First-principles data

HSE gives barium thorate (space group Pnma, orthorhombic) a calculated direct gap Eg^dir of 5.53 eV.
r2SCAN+rVV10 predicts that CaHSeI (space group P3m1, trigonal) has a calculated direct gap Eg^dir of 4.24 eV.
HSE predicts that Rb2Cu2SnTe4 (space group Fmm2, orthorhombic) has a calculated direct gap Eg^dir of 1.13 eV, a mass density of 5.30 g/cm³ and an E_hull (compound itself excluded from the hull) of 13 meV atom⁻¹.
HSE gives CaZn2N2 (space group P-3m1, trigonal) a calculated direct gap Eg^dir of 1.95 eV. In experiments on it, the band gap is 1.92 eV (trigonal, isostructural to CaMg2N2, ceramic, 300 K, photoluminescence).
r2SCAN+U gives Li4MoO5 (space group P-1, triclinic) a calculated direct gap Eg^dir of 3.26 eV.
HSE06+D3 gives Bi4Te5S (space group P-6m2) a calculated direct gap Eg^dir of 0.29 eV, a mass density of 8.01 g/cm³ and an E_hull (compound itself excluded from the hull) of 25 meV atom⁻¹.
HSE gives GePSe (space group C2, monoclinic) a calculated direct gap Eg^dir of 2.44 eV.
HSE gives WMo2Se4S2 (space group P-6m2, hexagonal) a calculated direct gap Eg^dir of 1.34 eV.
r²SCAN predicts that BaCaSi (space group P4/nmm) has a calculated direct gap Eg^dir of 0.21 eV.
HSE predicts that Mg8H15F (space group Cm, monoclinic) has a calculated direct gap Eg^dir of 5.67 eV.
HSE predicts that scacchite (MnCl2) (space group R-3m) has a calculated direct gap Eg^dir of 5.10 eV.
HSE predicts that NiHfS2 (space group R3m, rhombohedral) has a calculated direct gap Eg^dir of 1.24 eV.
HSE gives Ba3Al2N4 (space group Pnna) a calculated direct gap Eg^dir of 2.70 eV.
HSE gives IrPS (space group Pca2_1, orthorhombic) a calculated direct gap Eg^dir of 3.33 eV.
HSE gives CdCl2-type cadmium bromide a calculated direct gap Eg^dir of 4.21 eV. Measurements on it find a band gap of 4.5 eV.
r2SCAN+rVV10 gives SrZnAsP (space group Imm2, orthorhombic) a calculated direct gap Eg^dir of 0.18 eV.
HSE06+D3 predicts that NaZnAs (space group Pnma, orthorhombic) has a calculated direct gap Eg^dir of 1.44 eV and a mass density of 4.96 g/cm³.
HSE predicts that NaTl2VO4 (space group Imm2, orthorhombic) has a calculated direct gap Eg^dir of 3.83 eV.
HSE predicts that MgHfN2 (space group I4_1/amd, tetragonal) has a calculated direct gap Eg^dir of 1.78 eV.
HSE predicts that gallium(I) tetrachloroaluminate (space group Pnna, orthorhombic) has a calculated direct gap Eg^dir of 5.41 eV.
HSE predicts that Ba2Mn2SbAsF2 (space group P4/nmm) has a calculated direct gap Eg^dir of 1.50 eV.
HSE gives Ca3(BH4)3As (space group P-43m, cubic) a calculated direct gap Eg^dir of 2.36 eV.
HSE gives TlCuO (space group P2_1/m, monoclinic) a calculated direct gap Eg^dir of 1.63 eV, a mass density of 7.09 g/cm³ and an E_hull (compound itself excluded from the hull) of 20 meV atom⁻¹.
HSE predicts that CdZr(BO3)2 (space group R-3) has a calculated direct gap Eg^dir of 6.09 eV.